Computed values

crystal & space group & system & method & remark & V/N [A^3/atom] & experimental value \\
\hline
ordered CdS0.5Se0.5 & No. 115 & - & PBE & - & 28.0 & - \\
ordered ZnSn0.5Ge0.5O3 & No. 146 & +2% uniaxial strain parallel to [0001] & rigid-ion Morse (force field) & - & 10.6 & - \\
Ta2NbVO10 & Pm & - & PET-OMat-S (machine-learned potential) & - & 13.9 & - \\
manganese silicon nitride & No. 33 & (001) in-plane biaxial strain of +2.4% & PBEsol & - & 10.7 & unstrained MnSiN2 (Pna21): volume 10.83 Å³/atom (diffraction) \\
Ta2W2C3N & No. 42 & (001) in-plane biaxial strain of -3% & PBE & - & 10.5 & - \\
ordered Mg0.75Zn0.25O & No. 221 & - & LAK & - & 9.5 & - \\
In2Ga2SbBi3 & Pm & -1.2% biaxial strain in the (001) plane & PBEsol & - & 26.9 & - \\
orthorhombic TiNiSi & Pnma & +1% biaxial strain in the (001) plane & CHGNet 0.3.0 (machine-learned potential) & - & 13.3 & unstrained TiNiSi (Pnma): volume 13.19 Å³/atom (diffraction) \\
InAu3O2 & No. 51 & +1.5% uniaxial strain parallel to [001] & PBEsol & - & 18.7 & - \\
aluminium tantalate & No. 12 & - & SevenNet-0 (machine-learned potential) & - & 12.1 & volume 11.73 Å³/atom (diffraction) \\
empressite (AgTe) & - & (001) in-plane biaxial strain of -2.4% & PET-OMAD-S+D3(BJ) (machine-learned potential) & doubtful: it relaxed to a cell whose proportions differ from the given one's by over 8% & 22.8 & unstrained AgTe (Pnma): volume 25.74 Å³/atom (diffraction) \\
ordered SrHf0.5Ti0.5O3 & No. 83 & -1.5% uniaxial strain parallel to [001] & PBEsol & - & 12.6 & - \\
Cs2SnICl5 & No. 107 & (100) in-plane biaxial strain of +1.5% & PET-MAD-S 1.6 (machine-learned potential) & - & 35.2 & - \\
MgVAsO6 & No. 8 & at a pressure of 4.5 GPa & PET-OMAD-S (machine-learned potential) & - & 10.4 & - \\
La2ScAlO6 & No. 148 & (0001) in-plane biaxial strain of -0.8% & SevenNet-l3i5+D3(BJ) (machine-learned potential) & - & 12.0 & - \\
alpha-stannous oxide & No. 129 & (001) in-plane biaxial strain of -1% & LDA & - & 16.3 & unstrained SnO (P4/nmm): volume 17.48 Å³/atom (diffraction) \\
lutetium tantalate & No. 30 & - & PBE & - & 12.8 & LuTaO4 (P2/c): volume 11.92 Å³/atom (diffraction) \\
sodium tetrachloroindate & No. 166 & - & PBEsol+D3(BJ) & - & 22.7 & - \\
LaZnSn & No. 46 & -0.8% uniaxial strain parallel to [010] & PET-MAD-S 1.6 (machine-learned potential) & doubtful: it relaxed to a cell whose proportions differ from the given one's by over 8% & 26.2 & - \\
ordered Ge0.75Si0.25O2 & No. 12 & -2.4% uniaxial strain parallel to [001] & r2SCAN & - & 8.9 & - \\
MgZn5O6 & R3 & +1.5% biaxial strain in the (10-10) plane & MACE-MPA-0+D3(BJ) (machine-learned potential) & - & 12.3 & - \\
LaYSc2O6 & P-3m1 & +1.5% biaxial strain in the (0001) plane & LDA & - & 13.8 & - \\
Na2NiVO4 & No. 12 & - & SevenNet-0 (machine-learned potential) & - & 10.6 & - \\
rubidium fluoride & No. 194 & - & RPBE & - & 30.5 & RbF (Fm-3m): volume 22.43 Å³/atom (diffraction) \\
NbSnTe4 & No. 164 & - & PBE+D3(BJ) & - & 27.6 & - \\
CoNi2B3 & No. 38 & - & MACE-MPA-0 (machine-learned potential) & - & 7.9 & - \\
CaF2-type nickel disilicide & - & - & LAK & - & 13.3 & volume 13.17 Å³/atom (diffraction) \\
Fe7Co5Ni2 & No. 10 & +1% uniaxial strain parallel to [001] & EAM (force field) & - & 11.4 & - \\
ZrHfO4 & I41/a & - & PET-MAD-S 1.6+D3(BJ) (machine-learned potential) & - & 11.1 & - \\
Ni3Au3Sn2 & No. 166 & - & MACE-MPA-0 (machine-learned potential) & - & 16.8 & - \\
Sr3CaHF7 & No. 38 & - & SevenNet-0 (machine-learned potential) & - & 16.1 & - \\
α-PbO2-type SnO2 & Pbcn & -1.5% uniaxial strain along [100] & r2SCAN & - & 11.8 & unstrained SnO2 (P42/mnm): volume 11.92 Å³/atom (diffraction) \\